Calculated properties

[r²SCAN+D3(BJ)] F2 Na4 Sr1 Te2 in P4/mmm, #123: unit-cell edge length a = 4.557 Å, lattice constant c = 13.21 Å, density = 2.863 g/cc, mean nearest-neighbour distance = 2.611 Å, smallest first-neighbour distance of strontium = 3.222 Å, longest Sr–neighbour distance in the first coordination sphere = 3.222 Å
[r2SCAN] Ga1 In1 S1 Te1 in Ima2, #46, external pressure of 6 GPa: unit-cell edge length a = 6.620 Å, cell parameter along the b axis = 7.450 Å, lattice constant c = 7.629 Å, density = 6.076 g/cc, mean nearest-neighbour distance = 2.706 Å, longest Ga–neighbour distance in the first coordination sphere = 3.310 Å
[HSE06] orthorhombic antiperovskite Ca3SiO in Pnma, #62, [100] axis strained uniaxially by -2.25%: unit-cell edge length a = 6.505 Å, cell parameter along the b axis = 9.452 Å, lattice constant c = 6.704 Å, density = 2.648 g/cc, mean nearest-neighbour distance = 2.500 Å, smallest first-neighbour distance of silicon = 3.098 Å [lab value: Ca3SiO (Pnma): a = 6.666, b = 9.426, c = 6.676 Å (diffraction, on the paper's own axes)]
[rVV10] C10H22 in P-1, #2 (remark: doubtful): unit-cell edge length a = 3.990 Å, cell parameter along the b axis = 4.537 Å [lab value: a = 4.174, b = 4.724, c = 13.507 Å (150 K, on the paper's own axes)]